ordered Ge₀.₂₅Si₀.₇₅O₂ (space group P4̄, no. 81), +2.4% biaxial strain in the (001) plane, other dimensions held by DFT (PBEsol) → electron band mass 0.61 mₑ
Ba₃ZnP₂S (space group P4/mmm, no. 123) by DFT (PBE) → unit-cell parameter a 4.649 Å, lattice parameter c 10.90 Å, mass per unit volume 4.026 g/cm3, nearest-neighbor distance averaged over all atoms 2.743 Å
W6ZnSiSe6 (space group P-6), +2.25% uniaxial strain along [0001], other dimensions held by DFT-LDA → DOS within ~0.4 eV of EF 0.323 states/eV per atom
Bi3FeAl2O9 (space group P4/mmm) by DFT (PBE) → mass per unit volume 8.807 g/cm3, nearest-neighbor distance averaged over all atoms 2.056 Å, unit-cell parameter a 3.800 Å, lattice parameter c 11.50 Å, ⟨d⟩ from the Bi site to its 12 NNs 2.695 Å
K2NiF4-type Rb₂MnF₄ by PET-OMat-S (machine-learned potential) → volume 18.7 Å^3/atom
ZrSe₂, 2D form by LAK → E_vac − E_CBM 5.02 eV
LiCrAsBr (space group P3m1) by DFT (PBE) → enthalpy of formation -0.59 eV/atom
2H-VTe₂ (space group P6₃/mmc, no. 194) by rev-vdW-DF2 → volume 25.1 Å^3/atom; vs experiment: VTe2 (C2/m): volume = 24.47 Å³/atom (diffraction)
ordered Hf₀.₂₅Zr₀.₇₅O₂ (space group Pmm2, no. 25), -2.4% uniaxial strain along [010], other dimensions held by DFT (PBEsol) (remark: doubtful) → hole conductivity effective mass (directional harmonic mean) 1.148 mₑ
ordered Hf₀.₂₅Ti₀.₇₅O₂ (space group P4̄m2, no. 115) by DFT (PBEsol) → min. optical phonon freq. at Γ (imag. as negative) -119.8 1/cm, one-third of the trace of the high-frequency dielectric tensor 7.444
BaSc2Si2O8 (space group P-3) by rigid-ion Morse (force field) (remark: doubtful: it relaxed to a cell whose proportions differ from the given one's by over 8%) → arithmetic mean of the Voigt and Reuss shear moduli 23.57 GPa, Young's modulus E in the Hill approximation 62.67 GPa, second-order elastic constant C11 108.7 GPa, second-order elastic constant C12 57.22 GPa, second-order elastic constant C13 38.73 GPa, second-order elastic constant C33 78.38 GPa
Si3Ge5 (space group P-43m), -0.5% biaxial strain in the (001) plane by PBE0@PBE → computed VBM–CBM gap 1.44 eV